DFT results

MoIr₃ (Pm3̄m, no. 221) | r2SCAN meta-GGA | volume 14.4 Å³ per atom [experiment: MoIr3 (P63/mmc): volume 14.29 Å³/atom (diffraction)]
rhombohedral perovskite LaCuO₃ | HSEsol | volume 11.1 Å³ per atom [experiment: volume 11.54 Å³/atom (diffraction)]
ScFe₂BC (Cmcm, no. 63) | r2SCAN meta-GGA | volume 10.7 Å³ per atom
Mn₁₆PtCr₇O₃₂ (P1̄, no. 2) | HSE06 hybrid DFT | volume 11.0 Å³ per atom
HfMnB₃ (Cmcm, no. 63) | r2SCAN meta-GGA | volume 9.5 Å³ per atom
NiPdSi₂ (Pmc2₁, no. 26) | DFT (PBEsol) | volume 13.2 Å³ per atom
pyrite-type platinum diantimonide (Pa3̄, no. 205) | r²SCAN+rVV10 | volume 22.6 Å³ per atom [experiment: volume 22.28 Å³/atom (diffraction)]
Li2In2GeSe6 (Cc) | r²SCAN+rVV10 | volume 25.8 Å³ per atom [experiment: volume 25.68 Å³/atom (296 K, diffraction)]
LaPd₂Al₃ (P6/mmm, no. 191) | r2SCAN meta-GGA | volume 18.6 Å³ per atom [experiment: volume 18.51 Å³/atom (diffraction)]
BaNi₂Cu₃ (P6/mmm, no. 191) | r2SCAN meta-GGA | volume 15.6 Å³ per atom
Ni₁₃Zn₃ (Amm2, no. 38) | r2SCAN meta-GGA | volume 10.9 Å³ per atom
Mg2C2AsP3 (C2), no spin | HSE06 hybrid DFT | volume 15.3 Å³ per atom
CeZnPO (R3̄m, no. 166) | r2SCAN meta-GGA | volume 17.9 Å³ per atom
Pu₂BeSi₃ (Fmmm, no. 69) | r2SCAN meta-GGA | volume 18.5 Å³ per atom
Cu₂₄RhTi₃Mo₄Se₃₂ (I4̄2m, no. 121) | r2SCAN meta-GGA | volume 22.1 Å³ per atom
Y₃Au₄Ga₇ (C2/m, no. 12) | r2SCAN meta-GGA | volume 19.1 Å³ per atom
Ti₄GeN₂ (Cmcm, no. 63) | r2SCAN meta-GGA | volume 12.3 Å³ per atom
MgGa₂GeN₄ (I4̄2m, no. 121) | r²SCAN+rVV10 | volume 11.5 Å³ per atom
Co2TaGa (Fm-3m) | r2SCAN meta-GGA | volume 12.9 Å³ per atom [experiment: volume 12.99 Å³/atom (diffraction)]
Cu₂MgSiSe₂S₂ (Pmn2₁, no. 31) | r²SCAN+rVV10 | volume 20.0 Å³ per atom
KSrNb2O6 (P4/mmm) | r2SCAN meta-GGA | volume 12.9 Å³ per atom
Hf₂CoCuSn₂ (P4̄m2, no. 115) | r2SCAN meta-GGA | volume 19.0 Å³ per atom
Na₂MgSi₂O₆ (Fdd2, no. 43) | r2SCAN meta-GGA | volume 12.9 Å³ per atom
Sc₃RuC₄ (Immm, no. 71) | r²SCAN+rVV10 | volume 11.4 Å³ per atom [experiment: volume 11.51 Å³/atom (293 K, diffraction)]
Sn₉(SCN)₇NSF₈ (Cm, no. 8), no spin | HSE06+D3 | volume 19.8 Å³ per atom
Ca₅Ni₃ (I4/mcm, no. 140) | revTPSS | volume 24.2 Å³ per atom
lanthanum sulfoiodide (Pbca, no. 61) | r2SCAN meta-GGA | volume 32.5 Å³ per atom
tetragonal perovskite strontium tantalum oxynitride | r2SCAN meta-GGA | volume 12.9 Å³ per atom
Sc₃Rh₅B₂ (P4/mbm, no. 127) | r²SCAN+rVV10 | volume 13.7 Å³ per atom [experiment: volume 13.68 Å³/atom (diffraction)]
BN (Fmm2) | r²SCAN+rVV10 | volume 8.9 Å³ per atom [experiment: BN (F-43m): volume 5.91 Å³/atom (diffraction)]
Ta₂SiAs₃ (P4̄m2, no. 115) | r2SCAN meta-GGA | volume 16.8 Å³ per atom
Nb₅Bi (Cmmm, no. 65) | r2SCAN meta-GGA | volume 19.0 Å³ per atom